First-principles data

Q: What does PET-OMAD-S (machine-learned potential) give for ordered YSc0.5Ga0.5N2 in R-3m (remark: without LO-TO splitting)?
A: The highest optical phonon frequency at Γ is 613 1/cm.

Q: What does PBEsol give for ordered In0.5Al0.5N in R3m (+1.6% biaxial strain in the (0001) plane) (remark: without LO-TO splitting)?
A: The highest optical phonon frequency at Γ is 704 1/cm.

Q: What does r2SCAN give for rock-salt zirconium monoboride (remark: without LO-TO splitting)?
A: The highest optical phonon frequency at Γ is 423 1/cm.

Task: estimate the PBEsol result for ordered Ge0.25Si0.75 in P3m1 (+0.8% biaxial strain in the (0001) plane) (remark: without LO-TO splitting).
Answer: highest optical phonon frequency at Γ 482 1/cm
When Ge0.25Si0.75 (diamond-type random alloy, Fd-3m) is measured, the highest zone-centre phonon is 502 cm⁻¹ (film, 300 K, Raman scattering).

Q: What does PET-OMat-S (machine-learned potential) give for ZrHf2CN2 in P-3m1 (remark: without LO-TO splitting)?
A: The highest optical phonon frequency at Γ is 599 1/cm.

Task: estimate the PET-OMAD-S (machine-learned potential) result for Zr2NbCN2 in I4mm (remark: without LO-TO splitting).
Answer: highest optical phonon frequency at Γ 612 1/cm

Q: What does PBEsol give for Li2O in Fm-3m (remark: without LO-TO splitting)?
A: The highest optical phonon frequency at Γ is 538 1/cm.
When it is measured, the highest zone-centre phonon is 520 cm⁻¹ (antifluorite, powder, Raman spectroscopy).

Task: estimate the PBEsol result for zinc-blende aluminum antimonide (remark: without LO-TO splitting).
Answer: highest optical phonon frequency at Γ 312 1/cm
As measured, AlSb (F-43m) has a highest zone-centre phonon of 319 cm⁻¹ (infrared reststrahlen reflectivity).

Task: estimate the PBEsol result for cubic cesium silver antimony bromide (remark: without LO-TO splitting).
Answer: highest optical phonon frequency at Γ 173 1/cm

Task: estimate the PBEsol result for Ta2RuCu in I4/mmm (remark: without LO-TO splitting).
Answer: highest optical phonon frequency at Γ 223 1/cm

Task: estimate the PET-OMAD-S (machine-learned potential) result for Nb2CSi in P-6m2 (remark: without LO-TO splitting).
Answer: highest optical phonon frequency at Γ 610 1/cm

Q: What does PBEsol give for rutile tin dioxide (+4.5% biaxial strain in the (001) plane) (remark: without LO-TO splitting)?
A: The highest optical phonon frequency at Γ is 660 1/cm.
In experiments on unstrained SnO2 (P42/mnm), the highest zone-centre phonon is 781 cm⁻¹ (Raman).